{"compound": "InBr", "space_group": "Cmcm", "method": "G0W0 with the Wannier-Mott model (from r2SCAN)", "remark": "with the Wannier-Mott model standing in for that equation, estimated for the indirect exciton, with the direct one at 2.21 eV", "calculated G0W0+BSE optical gap [eV]": 1.79, "experiment": "band gap = 2.13 eV (an indirect exciton gap, at 2 K, by wavelength-modulated absorption, on a single crystal)"}
{"compound": "NaLaS2", "space_group": "R3m", "method": "G0W0 with the Bethe-Salpeter equation (from r2SCAN)", "remark": "estimated for the indirect exciton, with the direct one at 3.80 eV", "calculated G0W0+BSE optical gap [eV]": 3.48}